formula, space group, system, functional, remark, theoretical minimum direct energy gap [eV], measured
Hg3S2Se, C2, (001) in-plane biaxial strain of +1%, PBE+D3, -, 0.977, -
bismoclite (BiOCl), -, -, LDA (VWN)+SOC, -, 2.711, "smallest direct gap = 3.5 eV (298 K, optical absorption)"
PbF4, I4/mmm, on the lattice of SnF4, PBE0, -, 4.784, -
hexagonal BiK3, P63/mmc, -, DFT-LDA, doubtful: the gap is so narrow that the bands may be crossed or inverted, 0.068, -
NbLu3O7, Cmmm, -, HSE06@PBE, -, 4.722, "NbLu3O7 (alloy, Fm-3m): band gap = 3.8 eV (absorption edge in optical transmission)"
orthorhombic tridymite (SiO2), C2221, [010] axis strained uniaxially by +2%, PBE+D3, -, 5.536, "unstrained SiO2 (P42/mnm): optical gap = 8.75 eV (single crystal, 290 K, optical absorption threshold)"
In6P5As, C222, -, DFT-LDA, -, 0.170, -
ilmenite-type TiMgO3, -, (0001) in-plane biaxial strain of +2%, GW (G₀W₀@PBE), -, 5.485, unstrained TiMgO3 (R-3): band gap = 3.7 eV (298 K)
orthorhombic perovskite NbKO3, -, "[001], [010] shear strain component = +1.5%", PBE0@PBE, -, 5.543, -
Sr2Ge2As3Cl3, Cm, with the lattice vectors of Sr2Sn2As3Cl3, HSE, -, 0.608, -
Ga3AlPAs3, Amm2, -1.6% uniaxial strain along [010], HSE06@PBE, -, 1.404, -
Ba2BiTaS6, Fm-3m, -, r²SCAN, -, 1.421, -